Calculated properties

DFT (PBE) predicts that the monoclinic BaSeS(010) surface [Cc] (9.9-Å-thick slab) has an average distance from each atom to its closest neighbor of 2.561 Å, a slab thickness between the outermost nuclei of 8.050 Å and a shortest interatomic distance of 2.259 Å. PBEsol+D3(BJ) predicts that phosphorus at the carbon position in 3C-germanium carbide (25% P substitution) (remark: doubtful) has a net spin magnetization integrated over the cell of 0.333 μB and a maximum site-projected spin moment of 0.029 μB. DFT (PBEsol) predicts that a (100)-oriented slab of TiZrSi2 (with a thickness of about 7 Å, orientation given in the ordered crystal's own axes) has an electronic density of states near the Fermi level (within about 0.2 eV) of 0.609 states/eV per atom. r2SCAN+D3(BJ) predicts that rhombohedral W4Se7S [R3m] has a cell parameter a of 6.568 Å, a c-axis lattice parameter of 19.53 Å, a ρ of 9.011 g/cm^3, an average distance from each atom to its closest neighbor of 2.487 Å and a mean interlayer spacing ⟨d⟩ of 6.511 Å. Measurements on AlGa2N3 (alloy, P63mc) find a band gap of 4.09 eV (film, photoluminescence peak). r2SCAN+rVV10 predicts that tin at the gallium position in orthorhombic AlGa2N3 [Imm2] (25% Sn substitution) has a calculated largest gap near EF of 1.880 eV and a calculated electronic gap between occupied and empty levels of 0.000 eV. PET-OMAD-S (machine-learned potential) predicts that sulfur at the arsenic position in CuPt-ordered Ga2AsSb (1 in every 7 substituted) has a substitution energy of -0.18 eV. PET-OMat-S (machine-learned potential) predicts that a neutral vacancy on the scandium sublattice in tetragonal InScN2 [P4/mmm] (32-atom supercell, referenced to the pure elements) has a formation energy of 8.23 eV. r2SCAN meta-GGA predicts that a (10-10) film of InN (about 12 Å thick, with Ga for the outermost In) has an E_vac − E_VBM of 5.59 eV. In the lab, Fe (Im-3m) shows an ordered moment of 2.2 μB (for Fe, polarized neutron diffraction). MS2 predicts that bcc iron [Im-3m] has an electronic density of states near the Fermi level (within about 0.4 eV) of 0.815 states/eV per atom, a DOS spin polarization near EF of 38.57 % and a maximum site-projected spin moment of 2.116 μB. DFT (PBEsol) gives the rhombohedral NiCoSi4(10-10) surface [R-3m] (5.4-Å-thick slab) a work function Φ of 4.85 eV. vdW-DF-cx gives a neutral vacancy on the chlorine sublattice in hexagonal perovskite rubidium nickel chloride (30-atom supercell) (remark: not the ground state) a net spin magnetization integrated over the cell of 11 μB and a maximum site-projected spin moment of 1.424 μB. DFT (PBE) gives the orthorhombic AgCa(001) surface [Cmcm] (7.0-Å-thick slab) a work function Φ of 3.25 eV. In the lab, bulk GeO2 (hexagonal, quartz type, P3121) shows a band gap of 6.6 eV. PBE+D3(BJ) gives the alpha-quartz germania(0001) surface (5.6-Å-thick slab) a calculated Eg (direct) of 2.307 eV. HSE06@PBE gives a sheet of HfSnSe4 [C2/m] (1 layer) a calculated bandgap of 1.32 eV. r2SCAN meta-GGA predicts that the (11-20) surface of TiNbC2 [R-3m] (4.6 Å film) has a work function Φ of 3.87 eV. rVV10 gives MgCdO2 [P4/mmm] a θD^el of 488.2 K. In experiments on CdBr2 (R-3m), the formation enthalpy is -314.6 kJ/mol (298 K). PET-MAD-S 1.6+D3(BJ) (machine-learned potential) gives CdCl2-type cadmium(II) bromide [R-3m] a heat of formation of -1.24 eV/atom. optB88-vdW predicts that a (111)-oriented slab of InLa3 (thickness ≈ 9 Å, Al substituted for the outermost In) has a calculated bandgap of 0.00 eV. DFT (PBE) predicts that the trigonal ZnMgO2(11-20) surface [P3m1] (9.9-Å-thick slab) has an EA of 3.68 eV. DFT (PBEsol) gives cubic Co6FePt [Fm-3m] a ρ of 11.20 g/cm^3, an average distance from each atom to its closest neighbor of 2.512 Å, a cell parameter a of 7.104 Å and a mean separation ⟨d⟩ between cobalt and its 12 closest neighbors of 2.512 Å. SevenNet-l3i5 (machine-learned potential) gives GaSc2AlO6 [R3] a heat of formation of -2.93 eV/atom. DFT (PBE) predicts that the monoclinic TiGeSi(001) surface [C2/c] (4.4-Å-thick slab) has an average distance from each atom to its closest neighbor of 2.520 Å, a slab thickness between the outermost nuclei of 2.435 Å and a shortest interatomic distance of 2.414 Å. DFT (PBE) gives monoclinic Pt2Sn2S3Se3Te2 [Pm] (remark: doubtful: it includes the strain energy of another functional's geometry) a heat of formation of -0.32 eV/atom. r2SCAN meta-GGA gives trigonal Al3RhCo2 [P-3m1] a V/N of 12.0 Å³/atom. DFT (PBE) predicts that a neutral vacancy on the scandium sublattice (site 2 of 2) in tetragonal Y2Sc3N5 [I4/mmm] (50-atom supercell) has a mean radial shift ⟨Δr⟩ of the defect's first neighbours (negative if inward) of 0.219 Å and a largest displacement of a host atom of 0.289 Å. r2SCAN+rVV10 predicts that Al2InB3Sb6 [Cm] (remark: doubtful: it includes the strain energy of another functional's geometry) has a heat of formation of 0.30 eV/atom. PBE+D3(BJ) predicts that Sn2Mo2S7Se [Pm] has a cell parameter a of 6.581 Å, a b lattice parameter of 3.399 Å and a c-axis lattice parameter of 10.83 Å. TPSS predicts that monoclinic MgCaO4 [P2_1/c] has a calculated largest gap near EF of 3.807 eV and a calculated electronic gap between occupied and empty levels of 3.807 eV. HSE03 gives Al2In2AsSb3 [Cmm2] (remark: doubtful: it includes the strain energy of another functional's geometry) a mixing enthalpy with respect to P-43m In4AsSb3 and P-43m Al4AsSb3 of 8.095 meV/atom. DFT-LDA predicts that monoclinic Si4CGe3 [Cm] has a V/N of 17.6 Å³/atom. As measured, bulk TiSi (Pnma) has a band gap of 0 eV (metallic, no gap). WC gives the orthorhombic titanium monosilicide(100) surface [Cmmm] (5.5-Å-thick slab) a calculated bandgap of 0.00 eV. HSEsol gives the (001) surface of TiGe2O6 [C2] (11.6 Å film) a calculated Eg (direct) of 5.344 eV.